Simulation summary

According to DFT (r2SCAN), VW3(110) surface [Fm-3m] (4.4 Å film) (remark: doubtful) has a D(E) averaged from about 0.2 eV below to about 0.2 eV above EF of 1.136 states/eV per atom.
At the hybrid DFT (HSE06) level, SrPdPb3 [Fmm2] shows a D(E) averaged from about 0.4 eV below to about 0.4 eV above EF of 0.328 states/eV per atom.
According to rev-vdW-DF2, ZrSnSSe3 [Pmn21] has a volume per atom of 25.6 Å³/atom.
According to HISS, a (100) film of YAl3O6 (about 10 Å thick (on the ordered crystal's own axes), with Sc for the outermost Al) has an electron affinity (EA) of 0.98 eV.
According to hybrid DFT (HSE06), a neutral vacancy on the niobium sublattice (site 2 of 3) in Nb10Si7 [P-31m] (34-atom cell) (remark: doubtful: the average over energy may be far from the value at the Fermi level itself, and can even change the other way) has a D(E) averaged from about 0.4 eV below to about 0.4 eV above EF of 0.380 states/eV per atom.
According to DFT (PBEsol), Y substituting for Sc in Sc2MoGa5 [I4mm] (1 in 8) has a D(E) averaged from about 0.4 eV below to about 0.4 eV above EF of 0.427 states/eV per atom.
According to hybrid DFT (HSE06), TiVWMn(110) surface [F-43m] (10.6 Å film) has a calculated bandgap energy of 0.00 eV.
At the PBEsol+D3(BJ) level, a (100) slab of dimagnesium tricarbide (Mg2C3) [Pnnm] (13.2 Å film) (remark: doubtful: it includes the strain energy of another functional's geometry) shows a γ_surf of 1.73 J/m^2.
According to hybrid DFT (HSE06), Al substituting for Sn in Ti5Ga2Sn [Fmmm] (1 in 4) has a D(E) averaged from about 0.4 eV below to about 0.4 eV above EF of 0.677 states/eV per atom.
According to DFT (PBEsol), RhPtNiAl3 [P4mm] has a formation energy of -0.90 eV atom⁻¹.
At the MACE-MPA-0 (machine-learned potential) level, ruthenium on the germanium site in D019 Fe3Ge [P63/mmc] (1 in 6) shows an energy of substitution of 1.20 eV.
At the WC level, a neutral vacancy on the copper sublattice in a sheet of Cu2MoCl6 (36-atom cell) shows a total magnetic moment per cell of 7 μB and a maximum site-projected spin moment of 1.815 μB.
At the HSE06+BSE level, KNaMnH6 [F-43m] shows a lowest direct exciton binding energy of 2.878 eV and a photon energy of the first optically allowed exciton resonance of 1.790 eV.
At the r²SCAN+rVV10 level, Zr6Ru5Pd(001) surface [Immm] (6.9 Å film) (remark: doubtful: it includes the strain energy of another functional's geometry) shows a γ_surf of 2.45 J/m^2.
According to DFT (PBEsol), UAu2Sn [R-3m] has a unit-cell edge length a of 4.915 Å and a c of 12.00 Å.
According to MACE-MPA-0 (machine-learned potential), Fe substituting for Pd (site 2 of 2) in PtPd3Te8 [P-3m1] (1 in 9) has an energy of substitution of 0.86 eV.
According to rev-vdW-DF2, neutral antisite silver on the palladium sublattice in PdAg [P-6m2] (36-atom cell) has a D(E) averaged from about 0.4 eV below to about 0.4 eV above EF of 0.479 states/eV per atom.
According to DFT-LDA, W2SiN [P2] has a D(E) averaged from about 0.4 eV below to about 0.4 eV above EF of 0.392 states/eV per atom.
At the WC level, Zr3Ti3GaBiSb [P-6] shows a D(E) averaged from about 0.4 eV below to about 0.4 eV above EF of 0.617 states/eV per atom.
According to DFT (r2SCAN), Sr2BiF2(101) surface [I4/mmm] (11.6 Å film) has a mean NN distance of 2.602 Å, a slab thickness d between the centres of the outermost atoms of 10.20 Å and a minimum interatomic distance of 2.356 Å.
At the DFT (r2SCAN) level, nitrogen on the oxygen site (next to 3 Fe and 1 Zn) in Zn2VFe3O8 [R-3m] (1 in 16) shows a D(E) averaged from about 0.4 eV below to about 0.4 eV above EF of 0.373 states/eV per atom, a spin polarization near the Fermi level of -21.93 %, a total magnetic moment per cell of 31 μB and a maximum site-projected spin moment of 3.969 μB.
According to HISS, SnZrS3(010) surface [Pnma] (3.7 Å film) has an electron affinity (EA) of 3.85 eV.
According to r²SCAN+D3(BJ)+SOC, a neutral Ir-on-Ga antisite (13-fold site) in SrIrRh2Ga4 [R-3m] (32-atom cell, from the pure elements) (remark: doubtful: it includes the strain energy of another functional's geometry) has an E_form of 2.17 eV.
According to HSE06+D3(BJ), Se substituting for Te in Mo2S3Te [P-3m1] (1 in 6) has a calculated maximum gap around the Fermi energy of 0.783 eV and a calculated highest occupied to lowest unoccupied eigenvalue gap of 0.783 eV.
According to DFT (r2SCAN), silicon on the arsenic site in LuPtAs [P63/mmc] (8.33% Si) has a D(E) averaged from about 0.4 eV below to about 0.4 eV above EF of 0.291 states/eV per atom.
At the HSEsol level, double perovskite Cs2NaTbCl6 (remark: doubtful) shows a calculated maximum gap around the Fermi energy of 6.200 eV. Measurements on Cs2NaTbCl6 (Fm-3m) find an optical gap of 5.08 eV (nanostructure, UV-vis absorption).
According to HSE12s, In3Al3P5Sb [Pm] has a calculated maximum gap around the Fermi energy of 0.810 eV and a calculated highest occupied to lowest unoccupied eigenvalue gap of 0.810 eV.
According to DFT (r2SCAN), ScAuSnS4 [Imma] has a calculated bandgap energy of 0.15 eV.
According to DFT-LDA, C substituting for Se (3-fold site) in laitakarite (Bi4Se3) [R-3m] (1 in 12) has a total magnetic moment per cell of 0.001 μB and a maximum site-projected spin moment of 0.000 μB.
According to B3LYP, the neutral hydrogen interstitial in RbMnO6I [P312] (27-atom cell) has a calculated highest occupied to lowest unoccupied eigenvalue gap of 1.965 eV, a total magnetic moment per cell of 8 μB and a maximum site-projected spin moment of 2.764 μB.
At the hybrid DFT (HSE06) level, mercuric selenide (HgSe) [Pmn21] shows a volume per atom of 27.8 Å³/atom. In the lab, HgSe (F-43m) shows a volume of 28.15 Å³/atom (diffraction).
According to DFT (r2SCAN), Sr4SbTe2Cl(100) surface [I4/mmm] (16.3 Å film) has an ionisation energy of 3.75 eV.